Calculated properties

PBE predicts that WC-type NbN has a volume of 10.9 Å³ per atom. Measurements on it find a volume of 10.44 Å³/atom (diffraction).
PBEsol predicts that PtNi3Al4 [R3, rhombohedral] has a volume of 12.7 Å³ per atom.